First-principles data

At the PBEsol level, AlGaB2N4 (space group Amm2) shows a length of lattice vector a of 2.805 angstrom, a length of lattice vector b of 5.604 angstrom, a c lattice constant of 8.353 angstrom, a ρ_calc of 4.409 g/cm3 and a nearest-neighbor distance averaged over all atoms of 1.692 angstrom.
At the PBE level, Zr2Ti3N5 (space group R-3m) (-1% uniaxial strain along [1-100]) shows a mean ε_trans of 0.258 %.
According to PBE, hexagonal Mn3Ni3BiP2 (space group P-6) has a computed band gap of 0.00 eV.
According to PBE, hexagonal Ti6BSi2 (space group P-62m) has a ΔE_f of -0.66 eV/atom.
At the PBEsol level, Cs2TiCl4Br2 (space group Imm2) shows a length of lattice vector a of 7.316 angstrom, a length of lattice vector b of 10.41 angstrom, a c lattice constant of 7.280 angstrom, a ρ_calc of 3.684 g/cm3 and a nearest-neighbor distance averaged over all atoms of 2.666 angstrom.
According to HSE06@PBE, rhombohedral In6WO12 (space group R-3) (+1% [11-20] uniaxial strain) has a computed band gap of 3.55 eV.
According to MACE-MPA-0 (machine-learned potential), trigonal PtNiAl3 (space group P3m1) (+3% isotropic strain within the (0001) plane) has a strain energy of 21.06 meV per atom and a mean in-plane stress σ_∥ (positive = tensile) of 7.162 GPa.
At the B3LYP level, cubic Ba2ZrTiO6 (space group Fm-3m) (P = 5 GPa) shows a computed min. direct gap of 4.162 eV.
At the PET-OMat-S (machine-learned potential) level, rhombohedral LaY (space group R-3m) shows a bulk elastic modulus of 30 GPa.
At the PBE level, orthorhombic LuFe6Ga6 (space group Immm) shows a length of lattice vector a of 5.012 angstrom, a length of lattice vector b of 8.463 angstrom and a c lattice constant of 8.630 angstrom.
In the lab, NiSi (Pnma) shows a volume of 12.15 Å³/atom (diffraction). At the MACE-MPA-0 (machine-learned potential) level, MnP-type NiSi (space group Pnma) shows a cell volume per atom of 12.1 A^3/atom.
At the BLYP level, hexagonal IrCuAl6 (space group P-6m2) (P = 5 GPa) shows an electronic density of states near the Fermi level (within about 0.2 eV) of 0.318 states/eV per atom.
At the PBE level, tetragonal HfSnSi2O8 (space group I-4m2) shows a bulk elastic modulus of 198 GPa.
At the PBEsol level, trigonal CuGaOS (space group P3m1) shows an electronic density of states near the Fermi level (within about 0.2 eV) of 0.292 states/eV per atom and a mean Fermi speed of 3.834 10⁵ m/s.
According to PBE, Mn7Pd4Cu17 (space group P4mm) has a largest on-site spin moment of 3.780 μ_B.
At the PBE level, Ga2AlAs3 (space group P3m1) shows a bulk elastic modulus of 63 GPa.
At the r2SCAN level, tetragonal SnGeO4 (space group P-42_1m) (remark: doubtful: it includes the strain energy of another functional's geometry) shows a ΔE_f of -1.83 eV/atom.
According to PBE+D3(BJ), hexagonal TaWSe2Te2 (space group P-6m2) has a computed band gap of 0.00 eV.
According to PBE+D3, hexagonal indium(II) telluride (space group P6_3/mmc) (-3.6% isotropic strain within the (0001) plane) has a lowest Γ-point phonon frequency excluding acoustic modes (imaginary reported as negative) of 14.29 1/cm.
At the PBE level, delta′-Ti2N (space group I41/amd) (-0.8% biaxial strain in the (001) plane) shows an out-of-plane strain normal to (001) of 0.469 %.
According to r2SCAN, Sr2CaZr3O9 (space group P4/mmm) (at 4.5 GPa) has an electron effective mass m* of 0.51 m₀.
According to MACE-MPA-0 (machine-learned potential), monoclinic Cu2InGaO4 (space group C2/m) (P = 2.5 GPa) has a lowest Γ-point phonon frequency excluding acoustic modes (imaginary reported as negative) of 84.41 1/cm.
At the PBEsol level, WC-type MoN (space group P-6m2) (+2% uniaxial strain along [1-100], other dimensions held) shows a lowest Γ-point phonon frequency excluding acoustic modes (imaginary reported as negative) of 479.0 1/cm.
According to SevenNet-l3i5 (machine-learned potential), Nb2CN (space group Pmm2) (-1% biaxial strain in the (100) plane) has a cell volume per atom of 11.3 A^3/atom.